Computed values

S4Se2VW2 [P3m1, #156] (moments aligned ferromagnetically) was studied in r2SCAN+D3(BJ), where its largest spin moment on one atom equals 1.024 μB.
Bi2FeO6Pb [R3, #146] (R3 ordering, 29% unlike pairs) was studied in HSE06, where its largest spin moment on one atom equals 4.111 μB.
F6GaKNi [P312, #149] was studied in r²SCAN, where its largest spin moment on one atom equals 1.758 μB and its median energy of the optical transitions equals 15.08 eV.
Within LAK, CaFeO6Sb2 [R3, #146] is found to have a largest spin moment on one atom of 3.741 μB.
AlCd2CrO5 [Ima2, #46] was studied in PBE+U, where its largest spin moment on one atom equals 2.910 μB.
ZrVSi2O7 [C2] (spins alternating (010) planes) was studied in mBEEF, where its largest spin moment on one atom equals 2.669 μB.
Within HSE06, ErO8Rb3V2 [P-3m1, #164] (same cell size and shape as K3ErV2O8) is found to have a largest spin moment on one atom of 2.956 μB.
tetragonal ClErO was studied in HSE06, where its largest spin moment on one atom equals 2.951 μB.
Within rVV10, C6H18Cr2N12 [R-3, #148] (uniaxial [1-100] strain of -1.6%) is found to have a largest spin moment on one atom of 2.662 μB, an energy relative to the unstrained cell of 0.165 meV/atom and a uniaxial stress, positive in tension of -0.346 GPa.
Within PBEsol+SOC, F8NiSn2Sr [P2/m, #10] is found to have a largest spin moment on one atom of 1.639 μB and a largest orbital moment on one atom, in size of 0.165 μB.
Within HSE06, BiFeO [R-3m, #166] is found to have a largest spin moment on one atom of 3.868 μB.
BeMnSe2 [P-4m2, #115] (parallel spins) was studied in LDA, where its largest spin moment on one atom equals 4.157 μB.
CaH5Ti [Imma, #74] was studied in HSE06, where its largest spin moment on one atom equals 0.614 μB.
Within rMGGAC, CsF6Re [R-3, #148] is found to have a largest spin moment on one atom of 1.609 μB.
Within WC, MgMnBr6 [P312] is found to have a largest spin moment on one atom of 2.803 μB, a magnetocrystalline anisotropy (positive for an easy axis) of -0.157 meV/atom, a magnetocrystalline anisotropy per volume (positive for an easy axis) of -1.013 MJ/m³ and an orbital moment of the most magnetic element of 0.046 μB.
Within rVV10+SOC, alpha-O [C2/m, #12] (biaxially strained by -4.5% in the (100) plane, cell otherwise fixed) is found to have a largest spin moment on one atom of 0.809 μB and a largest orbital moment on one atom, in size of 0.001 μB.
NiO6Sr2Te [Immm, #71] (UUD spin structure) was studied in GGA-PBEsol, where its largest spin moment on one atom equals 1.464 μB and its energy relative to the parallel start equals -121.6 meV per Ni atom.
CrIrTiZn [F-43m, #216] (AFM ↑↑↓↓) was studied in OFR2, where its largest spin moment on one atom equals 2.729 μB and its energy relative to the parallel start equals 189.5 meV per Cr atom.
Al2Ba2InS8V [P-42m, #111] (same cell size and shape as Sr2VInAl2S8) was studied in B1WC, where its largest spin moment on one atom equals 1.867 μB.
KMoO6Os [P-31c, #163] was studied in HSE06, where its largest spin moment on one atom equals 2.164 μB.
Within LAK, F6Mn2Pb [P-31m, #162] (magnetic moments reversed on every other (11-20) plane) is found to have a largest spin moment on one atom of 4.600 μB.
BaF6Mn2 [P-31m, #162] (UUD spin structure) was studied in PBEsol+U, where its largest spin moment on one atom equals 4.231 μB and its energy relative to the parallel start equals -0.037 meV per Mn atom.
FeLa2LiO6 [R-3, #148] ((11-20)-plane biaxial strain: -2%) was studied in r2SCAN+rVV10 (remark: not the ground state), where its largest spin moment on one atom equals 2.422 μB, its energy relative to the unstrained cell equals 7.779 meV/atom and its mean in-plane stress, positive in tension equals -5.960 GPa.
Within r²SCAN, Ag2CrGaO4 [C2/m] is found to have a largest spin moment on one atom of 2.833 μB.
Within PBEsol+SOC, cubic Cl3CsMn is found to have a largest spin moment on one atom of 4.309 μB and a largest orbital moment on one atom, in size of 0.005 μB.
Cr5RbS8 [C2/m, #12] ((001)-plane biaxial strain: +0.5%) was studied in r²SCAN, where its largest spin moment on one atom equals 3.082 μB, its energy relative to the unstrained cell equals 0.387 meV/atom and its mean in-plane stress, positive in tension equals 0.720 GPa.
Within HSE06, CuFeS2 [P-4m2] (on the lattice of CuAlS2) is found to have a largest spin moment on one atom of 3.924 μB. Experiment gives unstrained CuFeS2 (I-42d) an ordered moment of 3.85 μB (for Fe).
R-phase BiFeO3 was studied in LMBJ, where its largest spin moment on one atom equals 4.026 μB. Experiment gives it an ordered moment of 4.11 μB (rhombohedrally distorted perovskite, single crystal, for Fe).
Within GGA-PBEsol, Ba2CoCuN [P4/mmm, #123] (same cell size and shape as Ba2CoAuN) (remark: doubtful) is found to have a largest spin moment on one atom of 0.000 μB.
Fe3GaAl2 [P4/mmm] was studied in MS-PBEl, where its largest spin moment on one atom equals 0.888 μB.
MgO4V2 [I4_1/amd, #141] (pressure: 10 GPa) was studied in GGA-PBEsol, where its largest spin moment on one atom equals 1.485 μB. Experiment gives MgO4V2 (I41/amd) at ambient pressure an ordered moment of 0.7 μB (for V, neutron diffraction).
Within rev-vdW-DF2, MnPt2Se6 [C2/m, #12] (magnetic moments reversed on every other (010) plane) is found to have a largest spin moment on one atom of 2.963 μB and an energy relative to the ferromagnetic start of 9.79 meV per Mn atom.